Calculated properties

D019 trititanium aluminide by r2SCAN -> formation energy from the elements -0.31 eV/atom [expt.: formation enthalpy -96 kJ/mol]
ordered PbS₀.₅Se₀.₅ in R3̄m, No. 166 by LDA -> formation energy from the elements -0.56 eV/atom